First-principles data

With GGA-PBEsol, we obtain for monoclinic FeNi₃B₄ (iron nickel boride) (Cm, #8) (+2.25% shear, axes [010] and [001]) a calculated band gap of 0.00 eV. With GW (G0W0 from PBE), we obtain for rhombohedral Ga₂TeSe (R3m, #160) a calculated band gap of 0.82 eV. Experimentally, GaTe0.5Se0.5 (alloy, monoclinic, C2/m) has a band gap of 1.8 eV (nanostructure, photoluminescence). With HSE06@PBE, we obtain for BaSrZr2O6 (Amm2) (-1.5% biaxial strain in the (100) plane) a calculated band gap of 5.10 eV. With PBE+D3(BJ), we obtain for cubic B₄SbP₃ (P4̄3m, #215) a calculated band gap of 0.95 eV.